First-principles data

## TmCoO3 in Pnma
GGA-PBE results
V/N: 10.2 Å³/atom
lab value: volume = 10.13 Å³/atom (diffraction)

## Cs₂Al₄O₇ in P1̄
r²SCAN results
V/N: 15.9 Å³/atom

## NaHS in P4/nmm
GGA-PBE results
V/N: 22.2 Å³/atom

## Na₄WO₅ in C2/m
GGA-PBE results
V/N: 12.4 Å³/atom

## Y₂CoMnO₆ in P2₁/c
r2SCAN+U results
V/N: 11.0 Å³/atom

## full-Heusler Ba₂HgPb
r2SCAN+rVV10 results
V/N: 37.2 Å³/atom

## LiPF₆ in R3̄
r²SCAN results
V/N: 10.7 Å³/atom

## Tl₄SnSe₃S in Cc
r2SCAN+rVV10 results
V/N: 30.3 Å³/atom

## RbNaNiO3 in C2/c
r²SCAN results
V/N: 13.9 Å³/atom

## R-Nb₂O₅ in C2/m
r²SCAN results
V/N: 14.0 Å³/atom
lab value: volume = 14.64 Å³/atom (diffraction)

## ZnIn2Cl4 in P21
GGA-PBE results
V/N: 34.1 Å³/atom

## Eu₂IrSn in R3m
r²SCAN results
V/N: 25.6 Å³/atom